{"compound": "CsCNS", "space_group": "No. 62", "system": "-0.5% equibiaxial strain in (001)", "method": "PBE+D3(BJ)", "hole mass (harmonic mean over directions) [m_e]": 4.021}
{"compound": "CrSO6", "space_group": "P4mm", "method": "PET-OMat-S (machine-learned potential)", "volume [Å³/atom]": 13.7}
{"compound": "WMn", "space_group": "P4/mmm", "method": "DFT (PBE)", "remark": "doubtful: it includes the strain energy of another functional's geometry", "formation energy [eV/atom]": 0.12}
{"compound": "IrPtNi2Si4", "space_group": "No. 6", "method": "DFT (PBE)", "volume [Å³/atom]": 13.7}
{"compound": "Mg5CdO6", "space_group": "No. 65", "system": "external pressure of 5 GPa", "method": "DFT (PBEsol)", "volume [Å³/atom]": 9.9}
{"compound": "LiAlI4", "space_group": "No. 109", "method": "DFT-LDA", "remark": "doubtful: it includes the strain energy of another functional's geometry", "formation energy [eV/atom]": -1.17}
{"compound": "Sr3Co2O5Br2", "space_group": "I4/mmm", "method": "DFT (PBEsol)", "remark": "doubtful", "density of states within about 0.4 eV of the Fermi level [states/eV per atom]": 0.570, "largest spin moment on one atom [μB]": 1.494}
{"compound": "TiCo2Al2", "space_group": "No. 107", "system": "[100] axis strained uniaxially by +2%", "method": "DFT (PBE)", "calculated band gap [eV]": 0.00}
{"compound": "AgSbI4", "space_group": "No. 156", "method": "DFT-LDA", "lowest optical phonon at the zone centre (negative if imaginary) [cm⁻¹]": 21.48}
{"compound": "Y2InSn5", "space_group": "No. 139", "method": "MACE-MPA-0 (machine-learned potential)", "formation energy [eV/atom]": -0.44}
{"compound": "GaAlN2", "space_group": "Cm", "system": "-3.6% biaxial strain in the (100) plane", "method": "GLLB-SC", "electron effective mass [m_e]": 0.27}
{"compound": "Sn2PtS5Se", "space_group": "No. 156", "system": "[0001] axis strained uniaxially by +0.5%", "method": "HSE06@PBE", "calculated smallest direct gap [eV]": 2.009}
{"compound": "IrPtO4", "space_group": "No. 65", "system": "[100] axis strained uniaxially by -2%", "method": "MACE-MPA-0 (machine-learned potential)", "energy relative to the unstrained cell [meV/atom]": 4.189, "uniaxial stress, positive in tension [GPa]": -6.162}
{"compound": "FeCO3", "space_group": "No. 167", "system": "external pressure of 5 GPa", "method": "DFT-LDA", "lowest optical phonon at the zone centre (negative if imaginary) [cm⁻¹]": 170.4}
{"compound": "Ba2SI2", "space_group": "No. 72", "system": "[010] axis strained uniaxially by +3%", "method": "PET-MAD-S 1.6 (machine-learned potential)", "energy relative to the unstrained cell [meV/atom]": 3.136, "uniaxial stress, positive in tension [GPa]": 0.725}
{"compound": "ordered InSe0.5S0.5", "space_group": "No. 6", "system": "-1.2% equibiaxial strain in (001)", "method": "HSE06@PBE", "calculated smallest direct gap [eV]": 1.389}
{"compound": "tetragonal In2S3", "system": "-1.5% equibiaxial strain in (001)", "method": "DFT-LDA", "strain normal to the (001) plane [%]": 2.019}
{"compound": "rhombohedral BaTiO3", "space_group": "No. 160", "system": "+4.5% biaxial strain in (0001), no Poisson relaxation", "method": "WC", "energy relative to the unstrained cell [meV/atom]": 45.42, "mean in-plane stress, positive in tension [GPa]": 11.42}
{"compound": "rock-salt TiN", "system": "[111] axis strained uniaxially by +0.8%", "method": "DFT (PBEsol)", "volume [Å³/atom]": 9.3, "lab value": "unstrained TiN (Fm-3m): volume 9.51 Å³/atom (diffraction)"}
{"compound": "1T-TaSe2", "method": "optB88-vdW", "volume [Å³/atom]": 22.8, "lab value": "TaSe2 (P63/mmc): volume 21.58 Å³/atom (diffraction)"}
{"compound": "ordered ZrBr2.5Cl1.5", "space_group": "No. 1", "system": "-2.4% equibiaxial strain in (010)", "method": "PET-OMat-S+D3(BJ) (machine-learned potential)", "energy relative to the unstrained cell [meV/atom]": 4.016, "mean in-plane stress, positive in tension [GPa]": -0.931}
{"compound": "stannite CuZn2InSe4", "method": "DFT (PBE)", "calculated smallest direct gap [eV]": 0.183}
{"compound": "InGaAl2N4", "space_group": "No. 25", "method": "PET-OMAD-S (machine-learned potential)", "volume [Å³/atom]": 11.4}
{"compound": "ordered HgS0.5Se0.5", "space_group": "No. 123", "method": "rVV10", "volume [Å³/atom]": 23.8}